LaAgCuGe₂ [I-4m2] | r2SCAN | density of states within about 0.4 eV of the Fermi level 0.262 states/eV per atom
Zr₂TiC₃ [I4/mmm] | SG4 | density of states within about 0.4 eV of the Fermi level 0.157 states/eV per atom
La₂Zn₅Al₃ [P-4m2], neutral vacancy on the Al sublattice (4-fold site), 40-atom simulation cell | HSE06 | density of states within about 0.4 eV of the Fermi level 0.409 states/eV per atom
B19 MoIr [Pmma] | optB88-vdW | density of states within about 0.4 eV of the Fermi level 0.724 states/eV per atom
fcc Co | WC | density of states within about 0.4 eV of the Fermi level 1.157 states/eV per atom | spin polarisation near the Fermi level -65.44 % | largest spin moment on one atom 1.682 μB [measured: Co (cubic close-packed (fcc), nanocrystalline, Fm-3m): ordered moment = 1.8 μB (film, 21.6 nm, for Co, 300 K, SQUID magnetometry)]
lautite (CuAsS) [Pnma], Pb substituting for As, 1 out of 16 | PBEsol | density of states within about 0.4 eV of the Fermi level 0.158 states/eV per atom
Mg₅Sc₃ [Cmmm] | optPBE-vdW | density of states within about 0.4 eV of the Fermi level 0.899 states/eV per atom
Hf₃Nb₃TiC₇ [Cm], neutral Nb-on-Hf antisite (site 3 of 3), 42-atom simulation cell | HSE06 | density of states within about 0.4 eV of the Fermi level 0.211 states/eV per atom
Nb6VAl [Pm-3], Hf substituting for V, 1 in 4 | HSE06 | density of states within about 0.4 eV of the Fermi level 0.778 states/eV per atom
YTaGe [I4/mmm] | r2SCAN | density of states within about 0.4 eV of the Fermi level 0.809 states/eV per atom
Nb₆FeRh [Pm-3], Pt substituting for Rh, 1 out of 4 | r2SCAN (remark: doubtful: the average over energy may be far from the value at the Fermi level itself, and can even change the other way) | density of states within about 0.4 eV of the Fermi level 0.759 states/eV per atom
Zr5SnSb2 [C2/c], In substituting for Sn, 1 in 4 | r2SCAN+SOC | density of states within about 0.4 eV of the Fermi level 0.713 states/eV per atom
Nb2Sn3 [Cmce] | WC | density of states within about 0.4 eV of the Fermi level 0.578 states/eV per atom
Co2ZrSi2 [I4/mmm], Zn substituting for Zr, 1 in 5 | r2SCAN+rVV10 | density of states within about 0.4 eV of the Fermi level 0.460 states/eV per atom
Pt3Pd7 [P-1] | PBEsol | density of states within about 0.4 eV of the Fermi level 1.631 states/eV per atom
ZrGaSe [P4/nmm], neutral Ga interstitial, 24-atom cell | r2SCAN-L | density of states within about 0.4 eV of the Fermi level 0.262 states/eV per atom
C54-TiSi₂ | vdW-DF2 | density of states within about 0.4 eV of the Fermi level 0.379 states/eV per atom
ZrMo2ReS8 [Pmm2], In substituting for Mo (site 2 of 2), 1 in 4 | HSE06+D3(BJ) | density of states within about 0.4 eV of the Fermi level 0.222 states/eV per atom
B2 RuAl [Pm-3m] | vdW-DF3-opt1 | density of states within about 0.4 eV of the Fermi level 0.767 states/eV per atom
Ca2Ni4ZnP3 [P-4m2], neutral C interstitial, 30-atom cell | HSE06 | density of states within about 0.4 eV of the Fermi level 0.318 states/eV per atom
LaNi₆Cu₆ [C2/m] | HSEsol | density of states within about 0.4 eV of the Fermi level 0.382 states/eV per atom
A15 V₃Ni, W substituting for Ni, 1 out of 8 | PBEsol | density of states within about 0.4 eV of the Fermi level 1.215 states/eV per atom
antiperovskite Co₄N | PBEsol+SOC | density of states within about 0.4 eV of the Fermi level 1.229 states/eV per atom | largest spin moment on one atom 1.898 μB | largest orbital moment on one atom, in size 0.146 μB [measured: Co4N (Pm-3m): ordered moment = 1.75 μB (film, for Co, 17 K, polarised neutron reflectivity at 0.5 T)]
Ca₅Ga₃ [Fmmm], neutral vacancy on the Ga sublattice (site 2 of 3), 32-atom simulation cell | HSE06 (remark: doubtful: the average over energy may be far from the value at the Fermi level itself, and can even change the other way) | density of states within about 0.4 eV of the Fermi level 0.577 states/eV per atom